Formula, Space group, System, Theory, Remark, Computed minimum direct band gap [eV], experiment
Pb₂P₂S₇, C2, -, HSE06@PBE, -, 2.758, -
NbBa₂InO₆, P4/mmm, -, HSE06@PBE, -, 3.421, -
Ba₃GeSe₄, Pm3̄m, at the lattice parameters of Ba₃GeS₄, HSE06@PBE, "doubtful: the k-mesh, or the interpolation on it, may be too coarse", 1.693, -
Ba₄RbSb₃O, I4/mcm, +1% (001) biaxial strain, PBE, -, 1.058, -
ordered In₀.₂₅Ga₀.₇₅Te₀.₅Se₀.₅, P3m1, -1% (0001) biaxial strain, HSE06@PBE, -, 1.055, -
ordered PbHf₀.₅Zr₀.₅O₃, P4mm, +1.6% (110) biaxial strain, PBEsol, -, 2.382, -
SnSi4Ge5, I-4, +2% uniaxial strain along [100], HSE06@PBE, -, 1.666, -
PtKS₆I, P312, -0.75% (101̄0) biaxial strain, PBE, doubtful: the gap is so narrow that the bands may be crossed or inverted, 0.197, -
anatase-type zirconia, -, -, r2SCAN, -, 4.705, "ZrO2 (monoclinic, P21/c): smallest direct gap = 5.3 eV (electron energy loss spectroscopy)"
tungsten trisulfide (WS₃), P4/ncc, -, PBE0, -, 2.102, -
ordered Sn₀.₂Si₀.₈C, I4̄, -, HSE06@PBE, -, 3.008, -
rocksalt magnesium selenide, -, -, PBE0@PBE, -, 4.251, "MgSe (zinc blende, F-43m): band gap = 4.05 eV (300 K)"
SnTiBa₂O₆, P4/mmm, +1.5% (001) biaxial strain, PBEsol+U, -, 1.571, -
SrGe₆N₈, Imm2, -, AM05, -, 3.247, -
CaCsI₂Br, Pmmm, -, GW (G0W0@LDA), -, 5.552, -
ZrTiI8, C2, -, HSE06, -, 1.959, -
Sn₂HfBa₃O₉, P4/mmm, under an applied pressure of 3 GPa, PBE, -, 1.844, -
Hf₈O₁₃, R3̄, -, PBE0@PBE, -, 2.076, -
cubic indium phosphide, F4̄3m, -, PBE, -, 0.660, "band gap = 1.34 eV (zinc blende, 300 K)"
CdK₂Se₂O₆, R3̄m, +1% (0001) biaxial strain, HSE06@PBE, -, 5.205, -
sodium gallate (NaGaO₂), P3m1, -, HSE06, -, 1.675, -
Mg₃H₄O₅, P3̄m1, under uniaxial strain of -1% in the [11̄00] direction, r²SCAN+rVV10, -, 4.858, -
HfSi3C4, P-4m2, -, PBE0, -, 2.435, -
ordered AlSe₀.₅S₀.₅, -, "2D sheet, at the lattice parameters of Ga₂SeS", WC, -, 2.600, -